Computed values

According to r²SCAN, MoCo₃GeSi₃ in R3 (remark: doubtful: it includes the strain energy of another functional's geometry) has an energy of formation of -0.22 eV per atom.
According to GGA-PBE, Hf₃Co₂Si₃ in Cmcm has an energy of formation of -0.84 eV per atom.
According to GGA-PBEsol, RuCoPdSi₆ in P3m1 has an energy of formation of -0.41 eV per atom.
According to PBE+U, FeNiO₂F₂ in Pc has an energy of formation of -1.74 eV per atom.
According to SevenNet-0 (machine-learned potential), AlW3 in P2/m has an energy of formation of -0.07 eV per atom.
According to MACE-MPA-0 (machine-learned potential), RhO2 in P42/mnm has an energy of formation of -0.94 eV per atom. In the lab, RhO2 (P42/mnm) shows a formation enthalpy of -245 kJ/mol (extrapolated from measurements at 850 to 1,050 K, at 298 K, from a solid-state electrochemical cell's emf).
According to GGA-PBE, CoNi₂Si₆ in Immm has an energy of formation of -0.37 eV per atom.
At the PET-OMat-S (machine-learned potential) level, GaB₂N₂P in P3m1 shows an energy of formation of -0.30 eV per atom.
According to GGA-PBE, La₂NiHfO₆ in P4/mmm (remark: doubtful: it includes the strain energy of another functional's geometry) has an energy of formation of -2.81 eV per atom.
At the PBE+D3 level, SrSbSe₃ in R3̄ shows an energy of formation of -0.79 eV per atom.
At the GGA-PBEsol level, MgZn₅S₆ in R3 shows an energy of formation of -0.92 eV per atom.
According to PBE+D3(BJ), SnSeTe in P3m1 has an energy of formation of -0.21 eV per atom.
At the GGA-PBEsol level, SrZrZn₄Sb₄ in P2/m shows an energy of formation of -0.23 eV per atom.
According to GGA-PBE, Al₂PAs in P3m1 (remark: doubtful: it includes the strain energy of another functional's geometry) has an energy of formation of -0.54 eV per atom.
At the GGA-PBEsol level, BaPbZr₂O₆ in Pmm2 (remark: doubtful: it includes the strain energy of another functional's geometry) shows an energy of formation of -2.95 eV per atom.
According to AM05, Ni₄SeTe₃ in P3̄m1 (P-3m1 order with 50% unlike pairs) has an energy of formation of -0.08 eV per atom.